Computed values

Q: What does CHGNet 0.3.0 (machine-learned potential) give for zinc rhodium oxide spinel?
A: The volume is 11.6 Å³/atom.
In experiments on ZnRh2O4 (Fd-3m), the volume is 11.12 Å³/atom (diffraction).

Q: What does r2SCAN+rVV10 give for trigonal S3 Se5 Sn3 W1 in P3m1?
A: The calculated band gap is 0.00 eV.

Task: estimate the SevenNet-l3i5 (machine-learned potential) result for inverse perovskite Sr3PbO.
Answer: bulk modulus 33 GPa

Task: estimate the DFT-r2SCAN result for a two-dimensional crystal of Pd1 Pt1 S2 Se2 (+1.5% uniaxial strain along a shortest lattice vector, other dimensions held).
Answer: calculated smallest direct gap 1.632 eV

Task: estimate the PET-OMat-S (machine-learned potential) result for MnP-type nickel monosilicide in Pnma (-1% biaxial strain in the (001) plane).
Answer: volume 12.0 Å³/atom
When unstrained NiSi (Pnma) is measured, the volume is 12.09 Å³/atom (diffraction).

Q: What does MACE-MPA-0 (machine-learned potential) give for hexagonal Al1 Ga2 O6 Sc1 in P-6m2?
A: The volume is 10.9 Å³/atom.

Q: What does LDA (VWN) give for monoclinic cobalt aluminide (CoAl) in C2/m (spins ferromagnetic)?
A: The net magnetic moment is 0.00 μB/atom.

Task: estimate the DFT-PBE result for hexagonal Fe1 S2 Se2 V1 in P-6m2.
Answer: net magnetic moment 0.35 μB/atom

Task: estimate the DFT-PBE result for monoclinic ordered Ge0.5Si0.5O2 in P2_1 (+1.5% biaxial strain in the (001) plane, other dimensions held).
Answer: mean electron effective mass 0.58 m_e

Task: estimate the LDA (VWN) result for orthorhombic ordered InCl0.5I0.5 in Amm2 (+3.6% biaxial strain in the (001) plane) (remark: doubtful).
Answer: hole mass (harmonic mean over directions) 0.378 m_e

Task: estimate the rVV10 result for rhombohedral boron carbide.
Answer: volume 7.4 Å³/atom

Task: estimate the DFT-r2SCAN result for cubic lanthanum titanium trioxide in Pm-3m (+1.2% biaxial strain in the (001) plane).
Answer: volume 12.4 Å³/atom
In experiments on unstrained LaTiO3 (Pm-3m), the volume is 12.05 Å³/atom (diffraction).

Q: What does GFN1-xTB (tight binding) give for willemite-II silicon nitride in I-43d (remark: doubtful)?
A: The hole mass (harmonic mean over directions) is 2.371 m_e.

Task: estimate the DFT-PBEsol result for Zn3Mn in Pm-3m (on the lattice of Ni3Mn).
Answer: net magnetic moment 0.34 μB/atom

Q: What does DFT-PBE give for trigonal As4 In6 P1 Sb1 in P3m1 (+1.2% uniaxial strain along [0001])?
A: The mean transverse strain is -0.261 %.

Q: What does SevenNet-l3i5 (machine-learned potential) give for TiMo3N4 in P-3m1 (-1% biaxial strain in the (0001) plane)?
A: The energy relative to the unstrained cell is 2.769 meV/atom and the mean in-plane stress, positive in tension is -4.370 GPa.